Simulation summary

Formula	Symmetry	Case	observed	Method	Remark	Result
W2MoS4Se2	P-6m2	-	-	rVV10	without LO-TO splitting	highest-frequency Γ mode without LO–TO splitting 409 cm^-1
cubic Rh₇Ga	Fm3̄m	+0.8% [001] uniaxial strain	-	r2SCAN	-	average DOS within approximately ±0.2 eV of the Fermi level 1.007 states/eV per atom; E_strain 0.725 meV/atom; stress along the uniaxial loading direction (positive for tension) 2.063 GPa
hexagonal boron nitride	-	-	highest zone-centre phonon = 1366 cm⁻¹ (hexagonal, AA' stacking, Raman spectroscopy)	LDA	without LO-TO splitting	highest-frequency Γ mode without LO–TO splitting 1392 cm^-1
rhombohedral PbCdS₂	R3̄m	-	-	PBEsol	-	lowest ω_opt(Γ) (< 0 if imaginary) 66.78 cm^-1
monoclinic Na₂CaCl₄	C2/m	-	-	MACE-MPA-0 (machine-learned potential)	-	VRH shear modulus G 5.12 GPa; VRH-averaged elastic modulus E 13.91 GPa; Voigt-Reuss-Hill Poisson ratio ν_VRH 0.359; vL (polycrystal) 3.429 km s⁻¹; shear sound speed (polycrystalline) 1.608 km s⁻¹; Debye temperature from elastic constants 179.0 K
LiRuGa2	Fm-3m	-	-	r2SCAN	-	E_f -0.36 eV atom⁻¹
tetragonal Ta₂W₃IrAl₂	P4mm	-	-	MACE-MPA-0 (machine-learned potential)	without LO-TO splitting	highest-frequency Γ mode without LO–TO splitting 283 cm^-1
SrIn2O4	P21/m	-	SrIn2O4 (tunnel structure, Pnma): band gap = 3.6 eV	r2SCAN+D3(BJ)	-	calculated band gap 2.71 eV
LaScSe3	Pnma	-	-	mBEEF	-	hole effective mass mh* harmonically averaged over directions 0.430 mₑ
IrBiS	P213	-	-	PET-MAD-S 1.6 (machine-learned potential)	-	E_f -0.36 eV atom⁻¹
tetragonal BaMn₂Bi₂	I4/mmm	-	ordered moment = 3.83 μB (ThCr2Si2-type, single crystal, for Mn, 4 K, single-crystal neutron diffraction)	PBEsol+SOC	-	largest local magnetic moment (spin contribution) 3.882 μ_B; maximum absolute local orbital moment 0.096 μ_B
trigonal Ge₆SSeTe₄	P3m1	-3% biaxial strain parallel to (0001)	-	rVV10	-	E_strain 13.00 meV/atom; avg. in-plane stress (+ = tension) -2.553 GPa
orthorhombic WPt	Amm2	-	-	HSE06	-	Debye temperature from elastic constants 363.1 K
monoclinic PtAu₂	C2/m	ε = +2.4% along [100], all other strain components zero	-	HSE06	-	average DOS within approximately ±0.2 eV of the Fermi level 0.348 states/eV per atom; E_strain 6.083 meV/atom; stress along the uniaxial loading direction (positive for tension) 4.718 GPa
orthorhombic Sr₂SnTe₃Se	Ama2	-	-	r2SCAN	-	calculated band gap 1.60 eV
hexagonal ZnMoN₂	P6₃/mmc	-1.5% biaxial strain parallel to (101̄0)	-	LDA	-	V/N 9.3 A^3/atom
orthorhombic Ga₂AlSbAs₂	C222	-	-	r2SCAN+SOC	-	E_f 0.05 eV atom⁻¹
rhombohedral Sn₃N₄ (tin nitride)	R3̄m	-	-	r2SCAN	-	average electron effective mass 0.07 mₑ
Sr3Ti2ZrO9	P-3m1	+1.2% biaxial strain in the (0001) plane	-	HSE06	-	calculated band gap 3.60 eV
MoGeO2	R-3m	-	-	LDA	-	average Fermi velocity 6.210 10⁵ m/s
orthorhombic Cu₂HgSnS₂Te₂	Fmm2	-	-	MACE-MPA-0 (machine-learned potential)	-	Debye temperature from elastic constants 174.9 K
tetragonal Be₂Mg₂STe₃	P4̄m2	-	-	MS0	-	average electron effective mass 0.37 mₑ
trigonal Ba₃Hf₂ZrO₉	P3̄m1	-	-	HSE06+BSE	-	BSE refractive index at 589 nm 2.191
hexagonal SrPtZn	P6̄m2	-	-	PBEsol	doubtful	average Fermi velocity 6.331 10⁵ m/s